Calculated properties

Crystal	Symmetry	Case	Theory	Result	measured
K₂AlH₄F	P4/mmm, no. 123	-	r2SCAN meta-GGA	modulus of rigidity 15 GPa; elastic modulus 37 GPa	-
SrMg₂Sb₂	P3̄m1, no. 164	-	diffusion Monte Carlo on cohesion (with LDA's fixed nodes, against r2SCAN)	change in cohesive energy on going from DFT to diffusion QMC -0.09 eV/atom	-
strontianite (strontium carbonate)	Pnma, no. 62	-	r2SCAN meta-GGA	modulus of rigidity 33 GPa; elastic modulus 85 GPa	shear modulus = 32 GPa (strontianite (aragonite type), single crystal, 298 K, from single-crystal stiffnesses, Brillouin spectroscopy)
rock salt magnesium sulfide	Fm3̄m, no. 225	-	derived from diffusion Monte Carlo on cohesion (with LDA's fixed nodes) and from the RPA on formation and cohesion (on r2SCAN's orbitals)	RPA underestimation of the cohesive energy 0.11 eV/atom	-
wurtzite indium arsenide	-	-	HSE06 hybrid DFT	theoretical Eg^dir 0.47 eV	InAs (wurtzite, P63mc): band gap = 0.44 eV (nanostructure, 300 K, polarized photocurrent spectroscopy)
Sc₂AsO₂	I4/mmm, no. 139	-	r2SCAN meta-GGA	modulus of rigidity 28 GPa; elastic modulus 76 GPa	-
V₅SiC₂	Cmcm, no. 63	-	r2SCAN meta-GGA	D_calc 5.69 g cm⁻³; E_compound − E_competing phases 29 meV per atom; cohesive energy per atom 6.00 eV/atom; density of states at the Fermi energy 0.45 per eV per atom	-
TiCo₇	Fm3̄m, no. 225	-	GGA-PBEsol	compression modulus 216 GPa	-
Cd₄BeTe₅	Imm2, no. 44	light: lamp, lifetime: 1, gap: HSE06, bands: semilocal	a photovoltaic cell's simulation (drift-diffusion, with HSE06's gap and AMSET on r2SCAN's bands)	photovoltaic efficiency η under lamplight 26.7 %; PV cell open circuit voltage under lamp irradiation 0.77 V; short-circuit responsivity under the lamp spectrum 453 mA/W; fill factor (FF) under the lamp 77 %	-
Fe₂CuGe₂	Pmma, no. 51	(012) surface	r2SCAN meta-GGA	workfunction 4.67 eV	-
CaCoNiSi2	I-4m2	-	PBEsol with the coupling to phonons	Sommerfeld coefficient 9.97 mJ/(mol K²)	-
P2-sodium cobalt oxide	-	-	r2SCAN meta-GGA	magnetic moment 0.00 μ_B/atom	-
Ga₂AlPSe₃	Cm, no. 8	-	AFQMC on cohesion (with the RPA's size correction)	atomisation energy per atom calculated with AFQMC 3.732 eV/atom; ratio of the correlation contribution to the total cohesive energy 42 %	-
BaMgF₄ (barium magnesium fluoride)	C2/c, no. 15	-	r2SCAN meta-GGA	theoretical band gap 7.06 eV	BaMgF4 (Cmc21): optical gap = 9.5 eV (absorption onset from transmission and excitation spectra)
NbCo₂Pd	R3̄m, no. 166	-	r2SCAN meta-GGA	D_calc 9.94 g cm⁻³; E_compound − E_competing phases 78 meV per atom; cohesive energy per atom 5.11 eV/atom; density of states at the Fermi energy 0.51 per eV per atom	-
MnFe₆Co₅	Cmmm, no. 65	-	PBEsol+DMFT at 600 K with a fixed double counting	relative DMFT spectral weight of the magnetic ions at the poorer gap edge (taken as 0 for no gap or a gap set by a wide band) 0.00 %; site-averaged persistent magnetic moment μ_Mn in DMFT 2.60 μB	-
BaSeF	C2/m, no. 12	-	derived from diffusion Monte Carlo on cohesion (with LDA's fixed nodes) and from the RPA on formation and cohesion (on r2SCAN's orbitals)	RPA underestimation of the cohesive energy 0.22 eV/atom	-
La₂Rh₅B₄	Fmmm, no. 69	-	r2SCAN meta-GGA	modulus of rigidity 91 GPa; elastic modulus 234 GPa	-
double perovskite NaLa₂TaO₆	-	-	r2SCAN meta-GGA	ΔEf -3.35 eV/atom	-
tetragonal dysprosium niobate	-	-	r2SCAN meta-GGA	ΔEf -3.48 eV/atom	-
skutterudite cobalt triarsenide	-	-	r2SCAN+rVV10	magnetic moment 0.00 μ_B/atom	-
ordered Hg₀.₂Cd₀.₈Te	R3m, no. 160	-	r2SCAN+rVV10	magnetic moment 0.00 μ_B/atom	-
Ce₂Ru₂Tl	Cmmm, no. 65	-	r2SCAN meta-GGA	magnetic moment 0.00 μ_B/atom	-
InGaTeS2	Cmc21	-	HSE06+D3	mean atomic volume 24.3 A^3/atom	-
Sr₅Cu₂O₈	I4/mmm, no. 139	-	r2SCAN meta-GGA	magnetic moment 0.00 μ_B/atom	-
Ti5Ga3	P63/mcm	-	r2SCAN meta-GGA	D_calc 5.66 g cm⁻³; E_compound − E_competing phases 26 meV per atom; cohesive energy per atom 4.47 eV/atom; density of states at the Fermi energy 0.47 per eV per atom	-
Sc₂V₃O₈	C2/m, no. 12	-	HSE06 hybrid DFT	theoretical band gap 1.92 eV	-
C36 HfZn₂	P6₃/mmc, no. 194	-	r2SCAN meta-GGA	modulus of rigidity 75 GPa; elastic modulus 187 GPa	-
CaAl₂O₄ (monocalcium aluminate)	P2₁/m, no. 11	(010) surface	r2SCAN+rVV10	valence band maximum below the vacuum level 5.63 eV	-
V2SiO5	P-1	-	HSE06 hybrid DFT	ΔEf -2.83 eV/atom	-
YMn8Fe4	Cm	-	r2SCAN meta-GGA	theoretical band gap 0.00 eV	-
L12 Fe3Ni	Pm-3m	-	r2SCAN meta-GGA	maximum local magnetic moment 2.94 μB; magnetization 2.29 T; abs((N_↑ − N_↓)/(N_↑ + N_↓)) at EF 74 %; energy by which FM order is favored over the best competing order 110 meV per magnetic atom	-